Calculated properties

According to BEEF-vdW, cubic Ca$_3$ZnO [Pm-3m] has a Poisson's ratio (Voigt–Reuss–Hill average) of 0.217, a longitudinal wave speed c$_L$ in a polycrystal of 5.387 km/s, an aggregate shear-wave velocity V$_S$ of 3.239 km/s and a Debye temperature (elastic) of 374.4 K.
According to r2SCAN, orthorhombic ordered In$_{0.25}$Al$_{0.75}$As$_{0.25}$Sb$_{0.75}$ [Pmm2] has a cell parameter a of 4.347 Å, a lattice parameter b of 4.347 Å, a c lattice constant of 12.29 Å, a density of 4.546 g/cm3 and a mean NN distance of 2.632 Å.
At the HSE06 level, rhombohedral LuCuO$_2$ [R-3m] (-2.4% uniaxial deformation along [1-100]) shows a calculated minimum vertical band gap of 4.126 eV, an E(ε) − E(0) of 4.760 meV/atom and an applied uniaxial stress (σ > 0 for tension) of -3.974 GPa.
According to r2SCAN+D3(BJ)-ATM+SOC, tetragonal ordered Mg$_{0.5}$Cd$_{0.5}$Zn$_2$Rh$_4$Ge [I4/mmm] has a calculated energy band gap of 0.0 eV.
At the LDA level, Cu3N [Pm-3m] (+1.8% shear strain between [001] and [110]) shows an E(ε) − E(0) of 0.235 meV/atom and a shear component of the stress tensor of 0.337 GPa.
At the PBEsol level, hexagonal Fe$_3$C (triiron carbide) [P6$_3$22] ((0001) in-plane biaxial strain of -0.75%) shows an ε$_{zz}$ (z normal to the (0001) plane) of 0.664 %.
According to r2SCAN, Zr3MoCN3 [P4/mmm] has an atomic volume of 12 Å³/atom.
At the vdW-DF2 level, Sr4CrFeO6 [C2/m] (+1.6% uniaxial strain along [001], other dimensions held) shows a largest local magnetic moment (spin contribution) of 3.131 μB.
According to optB88-vdW, orthorhombic C$_3$H$_5$Cl$_5$NNb [Pna2$_1$] (remark: doubtful: it includes the strain energy of another functional's geometry) has a ΔH$_f$ of -0.7 eV/atom.
According to r2SCAN+D3(BJ), triclinic C$_4$H$_5$N$_3$O$_2$ [P1] (remark: doubtful) has a cell parameter a of 3.916 Å and a smallest first-neighbour distance of nitrogen of 1.230 Å. In experiments on it, a = 3.898, b = 5.723, c = 6.267 Å (single crystal, 104.8 K, single-crystal X-ray diffraction, on the paper's own axes).
According to HSE06, trigonal LaYCu$_2$O$_4$ [P-3m1] has an atomic volume of 17 Å³/atom.
At the MACE-MPA-0 (machine-learned potential) level, orthorhombic BaMgLa$_2$O$_5$ [Immm] shows a ΔH$_f$ of -3.2 eV/atom.
At the HSE06+D3(BJ) level, monoclinic C$_{22}$H$_8$NiO$_6$S$_{12}$ [P2$_1$/c] (under 1.5 GPa) shows a calculated minimum vertical band gap of 0.852 eV.
At the r2SCAN level, monoclinic Mg$_2$Cd$_3$ZnS$_6$ [P2/m] (-3% uniaxial deformation along [001]) shows a cell parameter a of 6.565 Å, a lattice parameter b of 3.803 Å, a c lattice constant of 9.017 Å, a density of 4.747 g/cm3 and an avg. transverse strain ε$_T$ of 0.305 %.
According to SevenNet-0+D3(BJ) (machine-learned potential), monoclinic ordered GaTe$_{0.25}$Se$_{0.75}$ [Cm] has a Hill-averaged shear modulus G$_H$ of 14.93 GPa, a Young's modulus (Voigt–Reuss–Hill average) of 38.49 GPa, a maximum zone-centre vibrational frequency of the computational cell of 279.1 cm^-1, a ΔE relative to the Pm configuration of -6.073 meV/atom and a Poisson's ratio (Voigt–Reuss–Hill average) of 0.289.
According to r2SCAN, Pd6Si [P4/mmm] (at 2 GPa) has a cell parameter a of 3.900 Å, a c lattice constant of 6.862 Å, a density of 10.61 g/cm3, a mean NN distance of 2.507 Å, a smallest first-neighbour distance of palladium of 2.406 Å and a maximum first-shell Pd–neighbour separation r$_{max}$ of 2.809 Å.
According to PBEsol, trigonal InAl$_5$P$_2$As$_4$ [P3m1] has a conduction-band effective mass of 0.34 mₑ.
At the rVV10 level, SnW3Se5Te3 [P3m1] (on the lattice of VW3Se5Te3) shows a mean NN distance of 2.706 Å and a Sn-site bond length averaged over the 6 nearest neighbours of 3.084 Å.
According to BLYP+D3(BJ), tetragonal Mg$_2$SnSe$_4$ [I-42m] has a C13 of 35.89 GPa, a C33 of 53.73 GPa, a C44 of 27.84 GPa, a Poisson's ratio (Voigt–Reuss–Hill average) of 0.315, a longitudinal wave speed c$_L$ in a polycrystal of 3.728 km/s and an aggregate shear-wave velocity V$_S$ of 1.938 km/s.
At the PET-OMat-S (machine-learned potential) level, Au5AgP [P4/mmm] shows a Hill-averaged shear modulus G$_H$ of 15.82 GPa, a Young's modulus (Voigt–Reuss–Hill average) of 45.31 GPa, a C11 of 128.7 GPa, a C12 of 101.3 GPa, a C13 of 101.2 GPa and a C33 of 136.5 GPa.
At the PET-OMat-S (machine-learned potential) level, CaCrS2 [P4/nmm] shows a lowest optical phonon frequency at Γ (imaginary shown as negative) of 25.83 cm^-1.
According to r2SCAN, BaSrGe2Se4 [P2/m] (on the lattice of BaSrSn2Se4) has a conduction-band effective mass of 0.26 mₑ.
At the r2SCAN level, rhombohedral Hf$_3$Ru$_4$Zn [R-3m] shows an electronic DOS in a window of about ±0.2 eV centered on the Fermi energy of 0.474 states/eV per atom.
According to HSE06, trigonal In$_2$Al$_4$P$_5$Sb [P3m1] ((10-10) in-plane biaxial strain of +1.5%) has a c lattice constant of 20.17 Å, a density of 3.546 g/cm3, a mean NN distance of 2.438 Å, a smallest first-neighbour distance of phosphorus of 2.378 Å, a maximum first-shell P–neighbour separation r$_{max}$ of 2.568 Å and an ε$_{zz}$ (z normal to the (10-10) plane) of -0.986 %.
According to r2SCAN, Mo2Ag2CoAl3 [P4mm] has a ΔH$_f$ of 0.1 eV/atom.
According to r2SCAN+D4, triclinic ordered HgSe$_{0.75}$S$_{0.25}$ [P-1] (remark: doubtful: it includes the strain energy of another functional's geometry) has a ΔE relative to the Pm configuration of -0.373 meV/atom.
At the MACE-MPA-0 (machine-learned potential) level, Cd5Cu [P4/mmm] shows a lowest optical phonon frequency at Γ (imaginary shown as negative) of 16.89 cm^-1.
According to r2SCAN, a two-dimensional (2D) nanosheet of WS$_2$ (tungsten(IV) sulfide) (in-plane ε$_{xx}$ = ε$_{yy}$ = +1%) has an E(ε) − E(0) of 3.302 meV/atom and a mean in-plane stress (σ$_{xx}$ + σ$_{yy}$)/2 (negative in compression) of 1.848 N/m.
At the rSCAN level, rhombohedral Cr$_4$WC$_4$N [R-3m] shows a net magnetic moment μ of 0.9 μ_B/atom.
According to PBEsol, MnFe2MgN [P4/mmm] (+2% biaxial strain in the (001) plane) has a cell parameter a of 3.858 Å, a c lattice constant of 3.699 Å, a density of 6.182 g/cm3, a mean NN distance of 2.046 Å, a smallest first-neighbour distance of magnesium of 2.672 Å and a maximum first-shell Mg–neighbour separation r$_{max}$ of 2.728 Å.
At the RPA@r2SCAN level, orthorhombic TaRuCuPt [Pmmm] shows a ΔH$_f$ of -0.4 eV/atom.
At the HSE06 level, tetragonal SbGaO$_2$Se [P4mm] ((001) in-plane biaxial strain of -0.75%) shows a calculated minimum vertical band gap of 2.775 eV, a median optical transition energy E$_{med}$ of 5.675 eV, an E(ε) − E(0) of 1.605 meV/atom and an average in-plane stress (σ$_{xx}$ + σ$_{yy}$)/2 (tensile > 0) of -1.920 GPa.